First-principles data

Formula  Space group  Method  Remark  Result  lab value
beta1-Ni$_{3}$Si  -  HSE06+D3  -  heat of formation -0.51 eV/atom  formation enthalpy -149 kJ/mol (298 K)
hexagonal CuLa$_{3}$GeSe$_{7}$  P6$_{3}$, #173  r²SCAN0  -  calculated min. direct gap 3.23 eV  band gap 2.0 eV (hexagonal, approximate value)
spinel Ga$_{2}$ZnO$_{4}$  Fd$\bar{3}$m, #227  vdW-DF2  -  heat of formation -1.88 eV/atom  -
hexagonal Ga$_{3}$Ce$_{3}$Ge$_{2}$O$_{10}$S$_{3}$  P$\bar{6}$2c, #190  r2SCAN  -  heat of formation -2.36 eV/atom  -
3R-CuLaO$_{2}$  -  HSEsol  -  calculated min. direct gap 3.92 eV  -
LiI  Fm-3m  r²SCAN+rVV10, corrected for spin-orbit coupling  -  heat of formation -1.35 eV/atom  formation enthalpy -270.3 kJ/mol (cubic, 298 K)
GdPdBi  F-43m  PBEsol  in its own antiferromagnetic order  total magnetic moment per atom 0.00 μ_B/atom  -
MnP-type NiSi  -  BEEF-vdW, with its ensemble's spread  -  heat of formation -0.45 eV/atom  formation enthalpy -86.3 kJ/mol, or -0.447 eV/atom
orthorhombic V$_{2}$Ni$_{3}$O$_{8}$  Cmce, #64  HSE06+D3  D3 may have made this false  lattice constant a 5.880 angstrom; unit-cell edge length b 11.310 angstrom; unit-cell parameter c 8.167 angstrom  a = 5.936, b = 11.42, c = 8.24 Å (on the paper's own axes)
A15 GaCr$_{3}$  -  PBE0  in its own antiferromagnetic order  total magnetic moment per atom 0.00 μ_B/atom  -
L21 InMnNi$_{2}$  -  BEEF-vdW  -  total magnetic moment per atom 1.09 μ_B/atom  saturation moment per atom 1.1 μB (powder, ground-state spontaneous magnetisation)
chalcopyrite MgSiP2  I-42d  r2SCAN  -  lattice constant a 5.721 angstrom; unit-cell parameter c 10.195 angstrom  a = 5.718 Å (chalcopyrite, 298 K)